{"formula": "Na8GaAl4HSi6BO26F", "sg": "P1", "xc": "r²SCAN", "self-trapped hole (STH) level above Ev [eV]": 3.41, "hole self-trapping energy [eV]": 1.71}
{"formula": "K4Bi3SbO12", "sg": "R3", "xc": "the study of doping limits (r2SCAN, against HSE06's band edges)", "E_pin(p-type) − E_VBM [eV]": 1.83}
{"formula": "Pu2C3-type La2C3", "xc": "r²SCAN", "V/N [Å³/atom]": 17.2, "lab value": "volume = 17.14 Å³/atom (diffraction)"}
{"formula": "Zn3OH2(OH)2", "sg": "Imm2, no. 44", "case": "neutral zinc-site vacancy", "xc": "r²SCAN", "change in net magnetic moment per vacancy [Bohr magnetons]": 0.00}